{"formula": "Sr3Ag2Mg2P4", "sg": "P-3m1", "case": "-2% biaxial strain in the (10-10) plane", "xc": "r2SCAN meta-GGA", "volume [Å3/atom]": 22.7}
{"formula": "Au1 La2", "sg": "R-3m", "xc": "vdW-DF3-opt2", "volume [Å3/atom]": 32.1}
{"formula": "Mg1 N4 Ni1 Th2", "sg": "Pmm2", "xc": "r2SCAN meta-GGA", "volume [Å3/atom]": 15.0}
{"formula": "Al3 As1 Ga1 P2 Sb1", "sg": "Amm2", "xc": "DFT (PBEsol)", "volume [Å3/atom]": 23.0}
{"formula": "AgBi3S6", "sg": "P-1", "xc": "DFT (PBEsol)", "volume [Å3/atom]": 23.9}
{"formula": "Ag1 As1 Ca1", "sg": "F-43m", "xc": "r2SCAN meta-GGA", "volume [Å3/atom]": 23.2, "experiment": "Ag1 As1 Ca1 (P-62m): volume = 21.32 Å³/atom (diffraction)"}
{"formula": "Hf1 Mg3 Y2", "sg": "P4/mmm", "xc": "DFT-LDA", "volume [Å3/atom]": 23.4}
{"formula": "Cs1 F6 I1", "sg": "R-3", "case": "+2% (10-10) biaxial strain", "xc": "vdW-DF3-opt2", "volume [Å3/atom]": 18.9}